Computed values

Within HSE06+D3(BJ), a 2D slab of 4Ha-TaSe₂ (3 layers) is found to have a theoretical E_g of 0.00 eV. In experiments on bulk TaSe2 (P63/mmc), the band gap is 0 eV (a metal, no gap).
Nb substituting for V (next to 6 Se) in Hf3V2Se9Te in P3m1 (1 in 6) was studied in r²SCAN, where its DOS within ~0.4 eV of E_F equals 0.294 states/eV per atom, its spin polarisation near the Fermi level equals 72.34 %, its cell spin magnetic moment equals 6.515 Bohr magnetons and its maximum spin magnetic moment on a single atom equals 1.720 Bohr magnetons.
Within HSE, a MgBiS₂Br(100) slab in C2/m, No. 12 (18.9 Å film) is found to have an E_surf of 0.33 J/m2.
Substitutional Ag on the Cu site (Ag_Cu) in Ca₃Cu₂Al₇ in C2/m, No. 12 (1 in 6) was studied in HSE, where its energy of substitution equals 0.20 eV.
A neutral Sn-on-Te antisite defect (Sn_Te) in HfSnS₂Te₂ in Imma, No. 74 (24-atom cell, from the pure elements) was studied in PET-OMAD-S (machine-learned potential), where its ΔE_f equals 0.16 eV.
A sheet of NbS2 in P-6m2 (4 layers) was studied in rVV10, where its DOS within ~0.2 eV of E_F equals 0.965 states/eV per atom.
Within r2SCAN-L, a neutral Ga-on-Al antisite defect (Ga_Al) in Hf₄GaAlN₂ in P6̄m2, No. 187 (32-atom cell) is found to have a DOS within ~0.4 eV of E_F of 0.325 states/eV per atom.
The (001) surface of BeP2 in P41212 (17.0 Å film) was studied in MS2, where its valence band maximum below the vacuum level equals 5.62 eV.
Within SevenNet-0 (machine-learned potential), CoPTe in Pca21 is found to have a lowest zone-center optical phonon frequency (negative if imaginary) of 84.53 cm^-1.
Within SG4, substitutional Bi on the Zr site (Bi_Zr) (site 1 of 2) in Zr₄SnS₈ in R3̄m, No. 166 (1 in 8) is found to have a DOS within ~0.4 eV of E_F of 0.373 states/eV per atom.
Within r²SCAN, Sn₆Se₄S in C2, No. 5 is found to have a cell volume per atom of 27.0 Å3/atom.
Within HSE12, Sb substituting for Se (site 7 of 7) in Cd4Zn4Se7Te in P3m1 (14.3% Sb) (remark: doubtful) is found to have a cell spin magnetic moment of 0.003 Bohr magnetons and a maximum spin magnetic moment on a single atom of 0.017 Bohr magnetons.
Within r²SCAN, In substituting for Sr in SrSiO3 in Pm-3m (1 in 8) is found to have an a-axis lattice constant of 3.655 Å, an average distance from the dopant site to its 12 nearest neighbors of 2.583 Å and a relative change in volume per atom of -0.221 %.
Within HSE12s, a NiNbGe₂(100) slab in P4/nmm, No. 129 (11.0 Å film) (remark: doubtful: it includes the strain energy of another functional's geometry) is found to have an E_surf of 1.93 J/m2.
Substitutional Ni on the Pt site (Ni_Pt) in pyrite-type PtN₂ (1 in 16) was studied in r2SCAN0, where its theoretical largest gap near E_F equals 1.917 eV and its theoretical E_LUMO − E_HOMO equals 1.917 eV.
Within GGA-PBEsol, Au₄ZnHgGe₂S₈ in Pm, No. 6 is found to have a theoretical E_g of 0.59 eV.
Within MS-B86bl, CaPS₃ in C2/m, No. 12 is found to have an onset of the high-absorption region (α ≥ 10/μm) of 4.144 eV, a reflectance at 589 nm of 16.28 %, a refractive index at 589 nm of 2.353, an absorption index k at 589 nm of 0.000, a refractive index at 193 nm of 2.081 and an absorption index k at 193 nm of 1.494.
Substitutional Rb on the Cs site (Rb_Cs) in CsFeF₄ in Pbcm, No. 57 (1 in 4) was studied in PBEsol+U (remark: not the ground state), where its cell spin magnetic moment equals 20 Bohr magnetons and its maximum spin magnetic moment on a single atom equals 4.518 Bohr magnetons.
an IrPd₂Sn₄(101̄1) slab in R3̄m, No. 166 (10.8 Å film) was studied in r²SCAN, where its work function φ equals 4.36 eV.
Within AM05, a neutral P vacancy (V_P) (next to 2 Al and 2 In) in ordered In₀.₄Al₀.₆P in I4̄m2, No. 119 (30-atom cell, from the pure elements) (remark: doubtful: it includes the strain energy of another functional's geometry) is found to have a ΔE_f of 3.27 eV.
LaNiGa in P6₃/mmc, No. 194 was studied in PET-OMat-S (machine-learned potential) (remark: doubtful: it relaxed to a cell whose proportions differ from the given one's by over 8%), where its lowest zone-center optical phonon frequency (negative if imaginary) equals 74.96 cm^-1.
Pb substituting for Ag (next to 5 Ag and 7 Au) in Au7Ag5 in C2/m (1 in 15) was studied in vdW-DF2, where its DOS within ~0.4 eV of E_F equals 0.274 states/eV per atom.
A neutral Zn vacancy (V_Zn) (4-fold site) in Sr₂PtZn₃Ga₄ in P4̄m2, No. 115 (30-atom cell, from the pure elements) was studied in HSE (remark: doubtful: it includes the strain energy of another functional's geometry), where its ΔE_f equals 0.51 eV.
Ag₂RhBr₆ in P3̄1m, No. 162 was studied in OFR2, where its DOS within ~0.4 eV of E_F equals 0.811 states/eV per atom.